1. ordered Ba0.5Sr0.5O2 (space group Cmmm), biaxial ε_∥ = +0.5%, (100) plane: r2SCAN+D4 (remark: without LO-TO splitting) highest optical phonon frequency at Γ 926 cm-1
2. In3PAsSb (space group Cm): GGA-PBEsol (remark: without LO-TO splitting) highest optical phonon frequency at Γ 303 cm-1
3. L12 Zn3Ti (space group Pm-3m): GGA-PBEsol (remark: without LO-TO splitting) highest optical phonon frequency at Γ 268 cm-1
4. Sn3HfS3Se5 (space group P3m1), +0.5% axial strain in the [11-20] direction: SevenNet-0+D3(BJ) (machine-learned potential) (remark: without LO-TO splitting) highest optical phonon frequency at Γ 292 cm-1
5. CuCaGe (space group P4/nmm): GGA-PBEsol (remark: without LO-TO splitting) highest optical phonon frequency at Γ 222 cm-1
6. Pb2Hg2STe3 (space group R3m): MACE-MPA-0 (machine-learned potential) (remark: without LO-TO splitting) highest optical phonon frequency at Γ 163 cm-1
7. BiAg2SbSe4 (space group P2/m): HSE (remark: without LO-TO splitting) highest optical phonon frequency at Γ 160 cm-1
8. BaO (space group P63/mmc): HSE (remark: without LO-TO splitting) highest optical phonon frequency at Γ 251 cm-1; vs experiment: BaO (Fm-3m): highest zone-centre phonon = 146 cm⁻¹ (infrared TO mode)
9. Y2CuGa (space group Fm-3m): HSE (remark: without LO-TO splitting) highest optical phonon frequency at Γ 162 cm-1
10. AgHg2GaSe3S (space group Cm): GGA-PBEsol (remark: without LO-TO splitting) highest optical phonon frequency at Γ 310 cm-1
11. AgNi3Co2 (space group P4/mmm): GGA-PBEsol (remark: without LO-TO splitting) highest optical phonon frequency at Γ 279 cm-1
12. Lu3HfPd4 (space group Cm): GGA-PBEsol (remark: without LO-TO splitting) highest optical phonon frequency at Γ 166 cm-1
13. MgZr3N (space group Pmmm), at 12 GPa: HSE (remark: without LO-TO splitting) highest optical phonon frequency at Γ 642 cm-1
14. ThSr2S4 (space group Cmmm): r²SCAN (remark: without LO-TO splitting) highest optical phonon frequency at Γ 279 cm-1
15. Ba3In2As3P (space group C2), at 2 GPa: r²SCAN (remark: without LO-TO splitting) highest optical phonon frequency at Γ 312 cm-1
16. Al4NP2As (space group Pmm2), under uniaxial strain of +1% in the [001] direction, other dimensions fixed: r²SCAN (remark: without LO-TO splitting) highest optical phonon frequency at Γ 538 cm-1
17. Pb2ZnO2Br2 (space group C2/m): BEEF-vdW (remark: without LO-TO splitting) highest optical phonon frequency at Γ 551 cm-1
18. BiSBr (space group P21/m): MACE-MPA-0+D3(BJ) (machine-learned potential) (remark: without LO-TO splitting) highest optical phonon frequency at Γ 270 cm-1; vs experiment: BiSBr (Pnma): highest zone-centre phonon = 287 cm⁻¹ (at room temperature, by Raman spectroscopy, on crystals)
19. PdV8 (space group I4/mmm): r²SCAN (remark: without LO-TO splitting) highest optical phonon frequency at Γ 332 cm-1
20. GeBi2Se4 (space group R-3m), at p = 1.5 GPa: GFN1-xTB (tight binding) (remark: without LO-TO splitting) highest optical phonon frequency at Γ 214 cm-1
21. Zn2BeMgO4 (space group P3m1): GGA-PBEsol (remark: without LO-TO splitting) highest optical phonon frequency at Γ 910 cm-1
22. Cu3Au-type SnNi3: PET-MAD-S 1.6 (machine-learned potential) (remark: without LO-TO splitting) highest optical phonon frequency at Γ 253 cm-1
23. YLu3O6 (space group P3m1): GGA-PBEsol (remark: without LO-TO splitting) highest optical phonon frequency at Γ 546 cm-1
24. SnSc2P (space group Cmcm): PET-OMat-S (machine-learned potential) (remark: without LO-TO splitting) highest optical phonon frequency at Γ 362 cm-1
25. Al2SeSBr2 (space group P-1), lattice fixed to that of Al2SeSCl2: HSE06+D3 (remark: without LO-TO splitting) highest optical phonon frequency at Γ 506 cm-1
26. CuZnCl3 (space group Cmc21): HSE06+D3(BJ) (remark: without LO-TO splitting) highest optical phonon frequency at Γ 320 cm-1
27. VAlO4 (space group F-43m), biaxial ε_∥ = +2%, (001) plane: LDA (remark: without LO-TO splitting) highest optical phonon frequency at Γ 1038 cm-1
28. Ta2CTe2 (space group R-3m): LDA (remark: without LO-TO splitting) highest optical phonon frequency at Γ 593 cm-1
29. In2ScS4Br (space group C2/m), lattice fixed to that of ScBi2S4Br: HSE (remark: without LO-TO splitting) highest optical phonon frequency at Γ 306 cm-1
30. Li5YF8 (space group I-4m2), lattice fixed to that of LaLi5F8: SevenNet-l3i5 (machine-learned potential) (remark: without LO-TO splitting) highest optical phonon frequency at Γ 480 cm-1
31. Sr5MgS6 (space group C2/m), on the lattice of Ca5MgS6: r²SCAN (remark: without LO-TO splitting) highest optical phonon frequency at Γ 315 cm-1
32. ordered Sn0.6Ge0.4S2 (space group P-3m1), biaxial ε_∥ = -2.4%, (0001) plane: r2SCAN+rVV10 (remark: without LO-TO splitting) highest optical phonon frequency at Γ 400 cm-1